## Tm2S3 [Ia-3], on the r2SCAN structure
G0W0 from HSE06 results
remark: 4f levels left out
calculated minimum vertical gap between the valence and conduction bands: 4.05 eV

## CaAlSiN$_3$ (CASN) [Cc, monoclinic]
B3LYP results
calculated minimum vertical gap between the valence and conduction bands: 5.17 eV
observed: CaAlSiN3 (alloy, Cmc21): band gap 5.0 eV

## chalcopyrite zinc tin arsenide [I-42d, tetragonal]
DFT-r2SCAN results
calculated minimum vertical gap between the valence and conduction bands: 0.31 eV
observed: band gap 0.59 eV (single crystal)

## HgSb$_4$S$_8$ [C2/c, monoclinic]
r²SCAN, corrected for spin-orbit coupling results
calculated minimum vertical gap between the valence and conduction bands: 1.80 eV